Simulation summary

According to r2SCAN+U, monoclinic VFeO₄ (Pc) has a bulk modulus of 121 GPa. Measurements on VFeO4 (P2/c) find a bulk modulus of 174 GPa (high-pressure powder XRD).

At the r2SCAN meta-GGA level, rhombohedral Al₃FeLiAs₄ (R3m) shows a bulk modulus of 69 GPa.